PET-OMat-S (machine-learned potential) gives rubidium cadmium bromide (RbCdBr3) (Pm-3m) a GH of 10.20 GPa, a VRH-averaged elastic modulus E of 26.94 GPa, an elastic constant C11 of 44.32 GPa, an elastic constant C12 of 15.31 GPa, an elastic constant C44 of 8.04 GPa and a VRH Poisson's ratio of 0.320.
PW91 gives the (110) face of tetragonal tungsten disilicide (I4/mmm) (film 9.1 angstroms in thickness) a theoretical band gap of 0.00 eV. Experiment gives WSi2 (hexagonal, P6222) a band gap of 0.4 eV (film, resistivity vs temperature).
DFT-PBE predicts that the (111) face of ruthenium metal (Ru) (Fm-3m) (film 4.4 angstroms in thickness) has a vacuum work function of 5.02 eV. As measured, Ru (hcp, P63/mmc) has a work function of 4.52 eV (photoelectric).
DFT-PBEsol predicts that C substituting for B (site 2 of 2) in TaZnB4 (Pmmm) (12.5% C) has an electronic DOS in a window of about ±0.4 eV centered on the Fermi energy of 0.200 states/eV per atom.
r2SCAN+rVV10 gives the (110) face of Ge1 Ru1 (Pm-3m) (film 4.2 angstroms in thickness) (remark: doubtful) a vacuum work function of 4.74 eV.
DFT (r2SCAN) predicts that Pd_Ni (site 1 of 2) in Ni3 Pt1 Si8 (P4/mmm) (1 out of 6) has an electronic DOS in a window of about ±0.4 eV centered on the Fermi energy of 0.262 states/eV per atom.
DFT (r2SCAN) predicts that the (001) face of rock-salt lead(II) selenide (Fm-3m) (film 12.5 angstroms in thickness) has an E_vac − E_CBM of 3.25 eV. Measurements on PbSe (Fm-3m) find an electron affinity of 4.2 eV.
MACE-MPA-0 (machine-learned potential) predicts that TaN (P-62m) has a cell volume per atom of 11.2 Å3/atom. As measured, it has a volume of 11.34 Å³/atom (diffraction).
DFT-PBE predicts that the (100) face of Ni1 Ru1 Si4 (C2/m) (film 18.6 angstroms in thickness) has an electronic DOS in a window of about ±0.2 eV centered on the Fermi energy of 0.313 states/eV per atom.
HSE06@PBE gives the (001) surface of alpha-cristobalite SiO2 (P41212) (10.6 Å film) an ionization potential of 9.52 eV. Experiment gives SiO2 (amorphous) an ionisation energy of 9.4 eV.
PBE+D3(BJ) predicts that the (0001) surface of α-quartz GeO2 (P3121) (5.7 Å film) has an ionization potential of 7.87 eV.
DFT-PBEsol predicts that the (110) face of ordered Mg0.2Zn0.8O (I4/mmm) (film 8.5 angstroms in thickness) has a surface formation energy of 0.80 J/m².
DFT-PBE gives a sheet of Hf3S5Te a lattice parameter along the a axis of 6.401 Å and a thickness between the outermost atoms of 3.327 Å.
DFT-PBEsol gives a neutral Ag vacancy (next to 8 Ag, 2 Al and 2 Cu) in Ag7Cu6Al (Pm) (28-atom cell, from the pure elements) a formation energy E_f of 0.81 eV.
DFT-PBEsol predicts that Cr_Mo in wolframite-type manganese molybdate (1 out of 4) has a total magnetization of the cell of 1.923 μ_B and a largest single-site spin moment (m_max) of 2.503 μ_B.
PBE0@PBE gives wurtzite ZnS (P63mc) a theoretical band gap of 4.21 eV. As measured, it has a band gap of 3.91 eV (2H, 2 K, gap at Gamma).